Simulation summary

| Compound | Symmetry | System | lab value | Functional | Remark | Result |
|---|---|---|---|---|---|---|
| SnC₂O₆ | C2 | - | - | DFT-LDA | doubtful: it includes the strain energy of another functional's geometry | heat of formation -1.42 eV atom⁻¹ |
| 2H-SiC | P63mc | +1.5% biaxial strain in the (0001) plane, other dimensions held | - | rSCAN | - | elastic strain energy 8.947 meV/atom; direction-averaged in-plane stress σ_ip (positive for tension) 9.012 GPa |
| SnSiO₄ | Cmmm | using the GeSiO₄ cell parameters | - | GW (G₀W₀@LDA) | - | theoretical electronic band gap 6.57 eV |
| EuPt₄C | Pnma | - | - | PBE+U | - | unit cell dimension a 6.181 Å; cell length b 5.543 Å; c lattice constant 11.81 Å |
| Cu₂NiAg | F4̄3m | - | - | DFT (PBE) | without LO-TO splitting | highest optical phonon frequency at Γ 217 1/cm |
| ScTiC₂ | R3̄m | -2% [0001] uniaxial strain | - | RPBE | - | mean density of states in a window of roughly ±0.2 eV centred on E_F 0.439 states/eV per atom; mean magnitude of the group velocity on the Fermi surface 5.691 10⁵ m/s |
| Si₇C | P4̄3m | - | - | DFT (PBEsol) | - | mean atomic volume 17.2 Å³ per atom |
| cubic PbZrO₃ | Pm3̄m | - | PbZrO3 (Pbam): volume = 14.25 Å³/atom (300 K, diffraction) | TPSS | - | mean atomic volume 14.5 Å³ per atom |
| ZrNiAs | Pnma | - | - | DFT (PBE) | - | heat of formation -0.90 eV atom⁻¹ |
| ZrNCl | - | ultrathin sheet, strained -2.4% along both in-plane axes | - | r2SCAN meta-GGA | - | valence band maximum below the vacuum level 6.57 eV |
| CuNi₄GaSe₈ | F4̄3m | - | - | MACE-MPA-0 (machine-learned potential) | - | Hill shear modulus 26.95 GPa; Young's modulus (Voigt–Reuss–Hill average) 71.96 GPa; C11 98.08 GPa; C12 60.22 GPa; C44 34.14 GPa; VRH Poisson's ratio 0.335 |
| Cd₂SeTe | P3m1 | +2.25% (0001) biaxial strain | - | LAK | without LO-TO splitting | highest optical phonon frequency at Γ 161 1/cm |
| Na₆Li₂Ni₅O₁₀ | Cm | - | - | r2SCAN meta-GGA | - | max. atomic spin moment m_s 0.540 μ_B |
| SrVS₃ | P6₃/mmc | - | - | MACE-MPA-0 (machine-learned potential) | - | frequency of the lowest Γ-point optical mode (negative values denote imaginary frequencies) -118.8 1/cm |
| Sb2Se3 | - | sheet | - | MS2 | - | valence band maximum below the vacuum level 5.61 eV |
| cubic perovskite CsCdF₃ | - | +3.6% strain along the [001] axis, no transverse cell relaxation | - | PBE+D3 | doubtful | direction-averaged hole mass m_h (harmonic mean) 1.162 mₑ |
| Al | Fm3̄m | - | volume = 16.60 Å³/atom (diffraction) | CHGNet 0.3.0 (machine-learned potential) | - | mean atomic volume 16.5 Å³ per atom |
| vacancy-ordered double perovskite Cs₂MoCl₆ | - | - | - | SevenNet-l3i5 (machine-learned potential) | - | longitudinal sound speed in the polycrystalline material 2.219 km/s; speed of sound (shear waves, polycrystal) 1.130 km/s; Θ_D (elastic) 117.6 K |
| InGaSSe | P3m1 | -1.2% (0001) biaxial strain | - | PBE0@PBE | - | theoretical smallest direct gap 2.209 eV |
| Nb₃Ir₃SnGeSi₂ | Pm | - | - | r2SCAN meta-GGA | - | calculated density 10.58 g/cm3; ⟨d_NN⟩ 2.493 Å; unit cell dimension a 6.154 Å; cell length b 3.788 Å; c lattice constant 7.429 Å; conventional unit cell angle β 90.32 ° |
| InGe₂SbS₅ | - | ultrathin sheet, strained +2.4% along both in-plane axes | - | r2SCAN meta-GGA | doubtful | valence band maximum below the vacuum level 5.79 eV |
| Mn6GaSn | P-6m2 | +0.8% uniaxial strain along [0001] | - | DFT (PBEsol) | - | mean density of states in a window of roughly ±0.2 eV centred on E_F 1.392 states/eV per atom; spin polarisation in the vicinity of the Fermi level 45.21 %; max. atomic spin moment m_s 1.488 μ_B; elastic strain energy 0.570 meV/atom; uniaxial tensile stress (negative in compression) 2.209 GPa |
| GeTiO3 | Pm-3m | - | - | HSE06 hybrid DFT | - | theoretical electronic band gap 3.18 eV |
| TaWCN | P3m1 | - | - | PET-OMAD-S (machine-learned potential) | - | C44 13.37 GPa; VRH Poisson's ratio 0.456; longitudinal sound speed in the polycrystalline material 4.777 km/s; speed of sound (shear waves, polycrystal) 1.366 km/s; Θ_D (elastic) 198.4 K |
| Co₂Pd₂Mn | R3m | - | - | DFT (PBEsol) | - | mean density of states in a window of roughly ±0.2 eV centred on E_F 1.093 states/eV per atom; spin polarisation in the vicinity of the Fermi level -30.20 %; max. atomic spin moment m_s 3.316 μ_B |
| Sn₆Ge₃Si | R3m | - | - | DFT (PBE) | - | unit cell dimension a 4.433 Å; c lattice constant 54.76 Å; calculated density 5.122 g/cm3; ⟨d_NN⟩ 2.683 Å; smallest first-neighbour distance of tin 2.622 Å; maximum first-shell bond length around tin 2.872 Å |
| α-PbO2-type SnO2 | Pbcn | -1.5% uniaxial strain along [100] | unstrained SnO2 (cassiterite, P42/mnm): static permittivity = 14 (natural mineral grains) | r2SCAN meta-GGA | - | low-frequency dielectric constant 11.6 |
| ZrTi₃Nb₂N₆ | P4/mmm | - | - | r2SCAN meta-GGA | - | mean atomic volume 10.4 Å³ per atom |
| wurtzite BeO | P6₃mc | +2.4% (101̄0) biaxial strain | - | DFT (PBEsol) | - | elastic strain energy 11.24 meV/atom; direction-averaged in-plane stress σ_ip (positive for tension) 10.92 GPa |
| SrAlSn | P63/mmc | - | - | r2SCAN meta-GGA | without LO-TO splitting | highest optical phonon frequency at Γ 291 1/cm |
| RbK₂Cr₈O₁₇ | Cm | - | - | PBE+U | - | heat of formation -2.03 eV atom⁻¹ |
| KCd4P3 | R-3m | -3% biaxial strain in the (0001) plane | - | PBEsol+D3(BJ) | doubtful: the gap is so narrow that the bands may be crossed or inverted | theoretical smallest direct gap 0.116 eV |